Calculated properties

| compound | space group | case | functional | remark | result | lab value |
|---|---|---|---|---|---|---|
| trigonal ordered Mg0.25Cd0.5Zn0.25Se | P3m1 | bismuth-for-selenium substitution (next to 3 Mg and 1 Zn), 1 in 16 | r2SCAN | - | lattice constant a 4.229 Å; cell length c 14.06 Å; ⟨dNN⟩ (dopant site, 4-fold coordination) 2.761 Å; atomic volume change ΔΩ/Ω0 2.096 % | - |
| D019 GaMn3 | - | tungsten-for-gallium substitution, 1 in 6 | r²SCAN+rVV10 | not the ground state; doubtful | average DOS within approximately ±0.4 eV of the Fermi level 0.714 states/eV per atom; spin polarisation near the Fermi level -40.48 %; total magnetic moment per cell 60.98 μB; largest atomic spin magnetic moment 3.611 μB | - |
| trigonal ordered TiTa0.5Nb0.5C | P3m1 | neutral carbon-site vacancy (next to 3 Nb and 3 Ta), 48-atom cell | PBEsol | - | average DOS within approximately ±0.4 eV of the Fermi level 0.755 states/eV per atom | - |
| ZnBi2MnO6 | R3 | Hg substituting for Zn, 1 in 4 | LDA | - | calculated largest eigenvalue gap in the neighborhood of the Fermi level 0.725 eV; calculated gap between the highest occupied and lowest unoccupied levels 0.725 eV | - |
| cubic MoNb2Ru | Fm-3m | - | r²SCAN+D3(BJ)+SOC | - | average DOS within approximately ±0.4 eV of the Fermi level 0.442 states/eV per atom | - |
| Mg2La2Bi2O | I4/mmm | - | PBEsol | - | volume 23.9 Å³/atom | - |
| orthorhombic Al3IrSc4 | Pmmm | neutral scandium-site vacancy (next to 6 Al, 2 Ir and 6 Sc), 32-atom cell | r²SCAN+SOC | - | average DOS within approximately ±0.4 eV of the Fermi level 0.425 states/eV per atom | - |
| tetragonal B2VW2 | P4/mbm | carbon-for-boron substitution, 1 in 12 | r²SCAN+SOC | - | substitutional energy 2.11 eV | - |
| FePt4 | I4/m | (100) surface, 12.2 Å film | PBEsol | - | average DOS within approximately ±0.2 eV of the Fermi level 1.243 states/eV per atom; spin polarisation near the Fermi level -2.93 %; largest atomic spin magnetic moment 3.271 μB | - |
| orthorhombic Pb2U | Cmmm | (100) face, 4.5 Å film | PBEsol | - | surface energy per unit area 0.72 J m⁻² | - |
| rhombohedral BaFe2O8P2 | R-3 | - | GAM | - | largest atomic spin magnetic moment 3.613 μB | ordered moment 5 μB (for Fe, powder neutron diffraction) |
| La3Ir2 | R-3 | Gd substituting for La (14-fold site), 1 in 18 | HSE06 | - | average DOS within approximately ±0.4 eV of the Fermi level 0.610 states/eV per atom; spin polarisation near the Fermi level -3.12 %; total magnetic moment per cell 6.15 μB; largest atomic spin magnetic moment 7.137 μB | - |